First-principles data

Q: What does r2SCANh give for SiBr3 (R-3) (at 1 GPa)?
A: The calculated smallest direct gap is 5.408 eV.

Task: estimate the r²SCAN result for CdZn3SeTeS2 (Pmm2, #25).
Answer: calculated smallest direct gap 1.278 eV

Task: estimate the vdW-DF-cx result for Cs2LiAlCl6 (Fm-3m).
Answer: calculated smallest direct gap 3.859 eV

Task: estimate the LAK result for RbKBaSrBr6 (R3, #146).
Answer: calculated smallest direct gap 4.985 eV

Task: estimate the HSE result for Ca3PbS4 (P4/mmm, #123) (pressure: 8 GPa).
Answer: calculated smallest direct gap 1.448 eV

Q: What does HSE give for GaAlPSb (Pmm2, #25) (+2% biaxial strain parallel to (010))?
A: The calculated smallest direct gap is 0.788 eV.

Q: What does HSE give for Cd3Sn2Se4Te (R3m, #160) (keeping the Pb3Sn2Se4Te lattice)?
A: The calculated smallest direct gap is 0.901 eV.

Q: What does r²SCAN give for Cu4In3GaO8 (P-3m1, #164)?
A: The calculated smallest direct gap is 1.277 eV.

Q: What does DSH give for K2NaIrH6 (Fm-3m, #225) (-1.6% biaxial strain parallel to (110))?
A: The calculated smallest direct gap is 5.968 eV.

Q: What does HISS give for Lu4C3 (I-43d) (on the lattice of Sc4C3)?
A: The calculated smallest direct gap is 0.805 eV.

Task: estimate the r2SCAN0 result for LuYO4 (Cm).
Answer: calculated smallest direct gap 7.089 eV

Q: What does CAM-B3LYP give for Rb2SO2F4 (I4/mmm, #139)?
A: The calculated smallest direct gap is 9.729 eV.

Q: What does B1WC give for Rb4HCl2Br (P2/m, #10) (uniaxial [100] strain of +1%)?
A: The calculated smallest direct gap is 4.834 eV.

Task: estimate the TASK result for SrMg2AsSb (P3m1) (on the lattice of CaMg2AsSb).
Answer: calculated smallest direct gap 2.921 eV

Task: estimate the SCAN result for Ca2AlBiO6 (I4/m).
Answer: calculated smallest direct gap 1.976 eV

As measured, unstrained ZrIrSb (F-43m) has a smallest direct gap of 1.9 eV (powder, diffuse reflectance).
Task: estimate the MN15-L result for half-Heusler ZrIrSb (keeping the ZrIrBi lattice).
Answer: calculated smallest direct gap 1.881 eV

Task: estimate the LDA result for LuSbI6 (C2, #5) (under biaxial strain of +2% in the (001) plane, other dimensions fixed).
Answer: calculated smallest direct gap 2.475 eV

Q: What does HISS give for PbCdSTe (R3m, #160)?
A: The calculated smallest direct gap is 2.373 eV and the hole mass (harmonic mean over directions) is 0.485 m_e.

Measurements on unstrained MgTiO3 (R-3) find a band gap of 3.7 eV (298 K).
Task: estimate the DD-PBE0 result for geikielite (MgTiO3) (-3.6% [1-100] uniaxial strain, lateral dimensions fixed).
Answer: calculated smallest direct gap 5.875 eV

Q: What does RS-DDH give for Mg3ZnSe4 (R-3m, #166) (pressure: 7.5 GPa)?
A: The calculated smallest direct gap is 2.417 eV.

Q: What does HSE give for Y2ScInN4 (R3m)?
A: The calculated smallest direct gap is 2.548 eV.

Task: estimate the r²SCAN result for ScInN2 (P3m1, #156) (pressure: 4 GPa).
Answer: calculated smallest direct gap 1.897 eV

Measurements on GaAl2N3 (alloy, P63mc) find a band gap of 4.87 eV (film, optical transmittance and reflectance).
Task: estimate the DD-r2SCANH result for GaAl2N3 (Imm2, #44) (+2% biaxial strain parallel to (001)).
Answer: calculated smallest direct gap 5.092 eV

Task: estimate the HSE result for Cu2InScO4 (C2/m, #12).
Answer: calculated smallest direct gap 2.741 eV